Calculated properties

Compound	Space group	Case	Functional	Calculated E_gap [eV]	expt.
tetragonal SnBi2Se4	I-4m2, no. 119	-	HSE06	0.00	-
orthorhombic FePdB	Ima2, no. 46	-	r2SCAN	0.00	-
trigonal W2SSe3	P-3m1, no. 164	P-3m1 configuration, 5% heteroatomic pairs	PBEsol	0.53	-
SnSiO4	Cmmm	-	HSEsol	3.57	-
tetragonal Ba2NiCrO6	P4/mmm, no. 123	-	LDA+U	0.00	-
orthorhombic NaGe3P3	Pmc2_1, no. 26	-	PBE	1.12	optical gap = 2.06 eV (at an unstated temperature, by diffuse reflectance)
2H-WSe2	P6_3/mmc, no. 194	-3.6% equibiaxial strain in (0001), other strain components zero	GFN1-xTB (tight binding)	1.00	unstrained WSe2 (P63/mmc): band gap = 1.2 eV (indirect)
orthorhombic TiNb4VN6	Pmm2, no. 25	-	LAK	0.00	-
tetragonal CdSnO2	P4mm, no. 99	under 0.5 GPa	HSE06@PBE	0.96	-
HfCoGe2Si2	R3m	-2% biaxial strain in the (11-20) plane	AM05	0.00	-
tetragonal TaNb2WRu2	P4mm, no. 99	(110) in-plane biaxial strain of +0.75%	TPSS	0.00	-
monoclinic YLuSi2O7	C2, no. 5	-	vdW-DF-cx	4.79	-